{"formula": "AgAuF4", "sg": "I4/mcm", "xc": "r2SCAN meta-GGA", "mean phonon frequency (Ag) [cm-1]": 88, "mean phonon frequency (Au) [cm-1]": 142, "mean phonon frequency (F) [cm-1]": 288}
{"formula": "orthorhombic La2O4Zn", "sg": "No. 62", "case": "T/K = 600", "xc": "r2SCAN meta-GGA", "lattice thermal conductivity [W/(m K)]": 2.0, "isotopically pure lattice thermal conductivity [W/(m K)]": 2.0, "lattice thermal conductivity in 100 nm grains [W/(m K)]": 1.6, "lattice thermal diffusivity [mm²/s]": 0.87, "isochoric heat capacity [MJ/(m³ K)]": 2.29, "heat capacity weighted anharmonic linewidth percent of frequency": 7.8}
{"formula": "rhombohedral GaSiTe", "sg": "No. 166", "case": "T/K = 300", "xc": "r²SCAN+rVV10", "lattice thermal conductivity within one 100 nm grain (a) [W/(m K)]": 15, "lattice thermal conductivity within one 100 nm grain (b) [W/(m K)]": 15, "lattice thermal conductivity within one 100 nm grain (c) [W/(m K)]": 0.95}
{"formula": "monoclinic Ag2CdS3SeSi", "sg": "No. 8", "case": "T/K = 300", "xc": "r2SCAN meta-GGA", "cubic forces at classical thermal displacements percent of harmonic": 22, "four phonon percent of heat carrying phonons scattering": 29, "tunnelling percent of conductivity": 24}
{"formula": "orthorhombic AgCs2S4Ta", "sg": "No. 70", "case": "T/K = 300", "xc": "r²SCAN+rVV10", "median speed (heat carriers along the worst direction) [km/s]": 0.88, "median lifetime (heat carriers along the worst direction) [ps]": 8.4}
{"formula": "BiIn2IrO8", "sg": "Cmmm", "xc": "HSE06 hybrid DFT", "electronic permittivity": 6.26, "refractive index": 2.50, "birefringence": 0.698, "reflectance below the gap": 0.184, "electronic polarisability [Å³ per formula unit]": 23.1}
{"formula": "hexagonal AlSe", "sg": "No. 187", "case": "T/K = 600", "xc": "r²SCAN+rVV10", "lattice thermal conductivity [W/(m K)]": 11, "isotopically pure lattice thermal conductivity [W/(m K)]": 11, "lattice thermal conductivity in 100 nm grains [W/(m K)]": 6.7, "lattice thermal diffusivity [mm²/s]": 6.7, "isochoric heat capacity [MJ/(m³ K)]": 1.61, "heat capacity weighted anharmonic linewidth percent of frequency": 1.5}
{"formula": "monoclinic F4Pt", "sg": "No. 13", "xc": "r²SCAN+rVV10", "isochoric specific heat at 298 K [J/(g K)]": 0.364}
{"formula": "InO4V-III", "case": "In 3d5/2 core-level photoemission", "xc": "HSE06 hybrid DFT", "binding energy from the valence band top [eV]": 439.18}
{"formula": "Sr2CaP4", "sg": "Fdd2", "xc": "r²SCAN+SOC", "remark": "The undoped crystal's own electrons and holes change the coefficient by 10 μV/K or more up to 10¹⁸ per cm³ at 900 K, and the second set's often at heavier doping and lower temperature too. Those values hang on the gap, and on giving electrons and holes the same relaxation time. r2SCAN usually makes a gap too narrow. HSE06 gives these bands a gap of 1.50 eV", "undoped conductivity over relaxation time (600 K) [×10¹⁸ per Ω m s]": 0.00029, "undoped conductivity over relaxation time (900 K) [×10¹⁸ per Ω m s]": 0.017}
{"formula": "monoclinic O4ScV", "sg": "No. 13", "expt.": "O4ScV (I41/a): highest zone-centre phonon = 826.1 cm⁻¹ (powder, Raman)", "xc": "r2SCAN meta-GGA", "remark": "without LO-TO splitting", "highest zone-center phonon frequency [cm-1]": 864}
{"formula": "β′-As2Te3", "sg": "P21/m", "xc": "HSE06 hybrid DFT", "undoped Seebeck coefficient (third, 300 K) [μV/K]": -250, "undoped Seebeck coefficient (third, 600 K) [μV/K]": -83, "undoped Seebeck coefficient (third, 900 K) [μV/K]": -27}